Simulation summary

Formula & Space group & Method & Remark & Result & experimental value \\
\hline
YAg2O4 & C2/c & hybrid DFT (HSE06) & - & largest unsigned sphere-projected magnetic moment among silver sites 0.45 μ_B; largest unsigned sphere-projected magnetic moment among oxygen sites 0.14 μ_B & - \\
monoclinic NiHf2S4 & C2/m & hybrid DFT (HSE06) & - & largest unsigned sphere-projected magnetic moment among nickel sites 0.92 μ_B & - \\
tetragonal Sc5Te4 & I4/m & hybrid DFT (HSE06) & - & largest unsigned sphere-projected magnetic moment among scandium sites 0.68 μ_B & - \\
tetragonal MnSnGeO6 & P42nm & hybrid DFT (HSE06) & - & largest unsigned sphere-projected magnetic moment among manganese sites 2.66 μ_B & - \\
orthorhombic Sr2Cu2O5 & Ima2 & hybrid DFT (HSE06) & - & largest unsigned sphere-projected magnetic moment among copper sites 0.87 μ_B; largest unsigned sphere-projected magnetic moment among oxygen sites 0.30 μ_B & - \\
monoclinic Dy5Mo2O12 & C2 & hybrid DFT (HSE06) & 4f moments left out & largest unsigned sphere-projected magnetic moment among molybdenum sites 0.51 μ_B & - \\
PbFeO3 & R-3 & hybrid DFT (HSE06) & - & largest unsigned sphere-projected magnetic moment among iron sites 3.98 μ_B; largest unsigned sphere-projected magnetic moment among lead sites 0.11 μ_B & PbFeO3 (charge-ordered orthorhombic perovskite superstructure, Cmcm): ordered moment = 3.8 μB (for Fe, 2 K, neutron powder diffraction) \\
monoclinic Na2PbNiF6 & C2/m & hybrid DFT (HSE06) & - & largest unsigned sphere-projected magnetic moment among nickel sites 1.76 μ_B & - \\
monoclinic CsLiUCl5 & C2/c & hybrid DFT (HSE06) & - & largest unsigned sphere-projected magnetic moment among uranium sites 2.72 μ_B & - \\
Ni2Mn3Nb(PO4)6 & P1 & hybrid DFT (HSE06) & - & largest unsigned sphere-projected magnetic moment among manganese sites 3.30 μ_B; largest unsigned sphere-projected magnetic moment among nickel sites 1.77 μ_B & - \\
monoclinic TlMgMnBr5 & C2/c & hybrid DFT (HSE06) & - & largest unsigned sphere-projected magnetic moment among manganese sites 4.43 μ_B & - \\
tetragonal PtAlO4 & I41md & hybrid DFT (HSE06) & - & largest unsigned sphere-projected magnetic moment among platinum sites 0.30 μ_B; largest unsigned sphere-projected magnetic moment among oxygen sites 0.16 μ_B & - \\